DFT results

WC predicts that ordered Hf0.5Ti0.5SnS4 (C2/m) (+3.6% equibiaxial strain in (001)) has a mean atomic volume of 23.3 Å³/atom.

PET-OMat-S (machine-learned potential) gives Ti4CoAl3 intermetallic (Cm) (+1% equibiaxial strain in (001)) a mean atomic volume of 15.7 Å³/atom.

PBEsol gives Co3Pb intermetallic (Cmcm) a mean atomic volume of 13.4 Å³/atom.

As measured, unstrained Sr3V2O8 (R-3m) has a volume of 14.10 Å³/atom (diffraction). PET-OMAD-S+D3(BJ) (machine-learned potential) predicts that Sr3V2O8 (strontium vanadium oxide) (C2) (-1.6% equibiaxial strain in (001)) has a mean atomic volume of 13.1 Å³/atom.

GFN1-xTB (tight binding) gives PbBi2Te2Se2 (P2/m) ([100] axis strained uniaxially by +3%) a mean atomic volume of 28.2 Å³/atom.

r²SCAN predicts that YAu2Zn5 intermetallic (Immm) (+1.5% equibiaxial strain in (001)) has a mean atomic volume of 17.9 Å³/atom.

In the lab, unstrained BaMoO4 (I41/a) shows a volume of 16.67 Å³/atom (298 K, diffraction). PBEsol gives tetragonal BaMoO4 (+3% equibiaxial strain in (001)) a mean atomic volume of 16.9 Å³/atom.

MACE-MPA-0 (machine-learned potential) predicts that SiTe2 (I4/mcm) has a mean atomic volume of 26.3 Å³/atom.

HSE06 predicts that Pd2PtAl2 (C2) has a mean atomic volume of 15.2 Å³/atom.

r2SCAN+rVV10 gives Sn2As2Se5 (P3m1) a mean atomic volume of 24.8 Å³/atom.

PET-OMat-S (machine-learned potential) predicts that NbCu7 intermetallic (Fm-3m) has a mean atomic volume of 13.0 Å³/atom.

AM05 predicts that ordered Ba0.5Sr0.5O (P-6m2) ([11-20] axis strained uniaxially by -2%) has a mean atomic volume of 18.4 Å³/atom.

r²SCAN predicts that Mg2CdY3Cu3 intermetallic (Amm2) (-1.5% equibiaxial strain in (001)) has a mean atomic volume of 20.7 Å³/atom.

PET-OMat-S (machine-learned potential) predicts that BiSb3Te6 (C2/m) (C2/m configuration, 47% heteroatomic pairs) has a mean atomic volume of 33.4 Å³/atom.

PBEsol predicts that Au2WSe (gold tungsten selenide) (R-3m) has a mean atomic volume of 19.5 Å³/atom.

r²SCAN gives SnMgS2 (tin magnesium sulfide) (R-3m) (at 1.5 gigapascals) a mean atomic volume of 20.8 Å³/atom.

GFN1-xTB (tight binding) gives ordered WS0.5Se1.25Te0.25 (P3m1) a mean atomic volume of 18.3 Å³/atom.

HSE06 gives Ru6PtNi2 intermetallic (P-3m1) a mean atomic volume of 13.0 Å³/atom.

When NpNi2 (Fd-3m) is measured, the volume is 14.90 Å³/atom (diffraction). PET-OMat-S (machine-learned potential) gives NpNi2 intermetallic (R-3m) (remark: doubtful) a mean atomic volume of 14.4 Å³/atom.

Experiment gives CaF2 (Fm-3m) a volume of 13.58 Å³/atom (diffraction). MACE-MPA-0 (machine-learned potential) gives CaF2 (Fm-3m) a mean atomic volume of 14.1 Å³/atom.

As measured, C15H26O3S (P1) at ambient pressure has a volume of 8.56 Å³/atom (293 K, diffraction). rVV10 predicts that C15H26O3S (P1) (at 0.5 gigapascals) has a mean atomic volume of 7.8 Å³/atom.

EAM (force field) predicts that L10 NiPt (+2.4% equibiaxial strain in (100)) has a mean atomic volume of 12.9 Å³/atom.

HSE06 predicts that ordered MgSn0.5Si0.5N2 (I-42m) (at 4.5 gigapascals) has a mean atomic volume of 11.7 Å³/atom.

r²SCAN predicts that Ag6SeO6 (R-3) (+2% equibiaxial strain in (11-20)) has a mean atomic volume of 13.9 Å³/atom.

HSE06 gives 3R delafossite YCuO2 a mean atomic volume of 15.3 Å³/atom.

r²SCAN predicts that ordered Ga0.5Al1.5BN3 (P3m1) (at 5 gigapascals) has a mean atomic volume of 8.9 Å³/atom.

PBEsol predicts that Ca2Au5Al2 intermetallic (P4/mmm) (+0.5% equibiaxial strain in (100)) has a mean atomic volume of 19.9 Å³/atom.

LDA gives C4H10F4PbS2 (P21/c) a mean atomic volume of 9.7 Å³/atom.

PET-MAD-S 1.6 (machine-learned potential) gives YPdGeSi (Cmcm) (+1% equibiaxial strain in (010)) a mean atomic volume of 18.7 Å³/atom.

PBEsol gives HgCu5 intermetallic (P-62m) a mean atomic volume of 12.8 Å³/atom.

PET-OMat-S (machine-learned potential) gives TiNb2Ge2 (P4/mbm) a mean atomic volume of 16.7 Å³/atom.

PBEsol predicts that Co8Al intermetallic (I4/mmm) (moments aligned ferromagnetically) has a mean atomic volume of 10.6 Å³/atom.